First-principles data

PBEsol predicts that L10 CoPt (P4/mmm) has a V/N of 12.9 Å^3/atom. Experimentally, it has a volume of 13.34 Å³/atom (diffraction). PBE gives CaY2O4 (Fd-3m) a V/N of 16.0 Å^3/atom. r2SCAN gives frohbergite (FeTe2) a V/N of 21.2 Å^3/atom. Measurements on it find a volume of 21.44 Å³/atom (diffraction). r2SCAN gives MnH2 (I4/mmm) a maximum on-site magnetic moment of 2.63 Bohr magnetons, a volume magnetization μ_0M of 1.88 T, an absolute DOS spin polarization at E_F of 80 % and an energy of the lowest non-ferromagnetic order relative to the ferromagnetic state of 113 meV per magnetic atom. G0W0@r2SCAN gives RbAlCl4 (Pnma) an offset of the lowest direct bandgap above the fundamental bandgap in one-shot GW before excitonic corrections of 0.00 eV. r2SCAN+rVV10 gives Cs4Sn3Br12 (P4/m) a crystallographic density D_x of 4.44 g cm⁻³, a formation energy ΔE_cp relative to the most competing phases of 36 meV/atom, an E_coh per atom of 3.02 eV per atom and a density of states at the Fermi level of 0.20 per eV per atom. r2SCAN predicts that Mn3Co3B2 (Pmmm) has a V/N of 10.1 Å^3/atom. HSE06 predicts that TlFeS2 (C2/m) has a calculated band gap of 2.18 eV. r2SCAN gives Li2Ba2LaN3 (P3m1) a ΔH_f of -0.73 eV per atom. HSE06 gives NaAgF4 (C2/m) a calculated band gap of 3.54 eV. r2SCAN gives Na4FeO3 (Cc) a ΔH_f of -1.42 eV per atom. Measurements on it find a formation enthalpy of -1206 kJ/mol (298 K, acid solution calorimetry). HSE06 gives InGaIr2S6 (Fdd2) a calculated minimum direct band gap of 2.04 eV. r2SCAN+rVV10 predicts that ordered In0.2Al0.8As (I-4) has a crystallographic density D_x of 4.19 g cm⁻³, a formation energy ΔE_cp relative to the most competing phases of 1 meV/atom and an E_coh per atom of 3.85 eV per atom. r2SCAN+rVV10 predicts that Cu2MnTe2 (F-43m) has a net spin moment of 0.00 μB/atom. PBE predicts that rhombohedral NiF3 (R-3c) has a crystallographic density D_x of 4.22 g cm⁻³, a formation energy ΔE_cp relative to the most competing phases of -88 meV/atom and an E_coh per atom of 3.65 eV per atom. r2SCAN predicts that delta-AlO(OH) (Pmn2_1) has a K_0 of 172 GPa. In experiments on it, the bulk modulus is 162.9 GPa (single crystal, Brillouin scattering).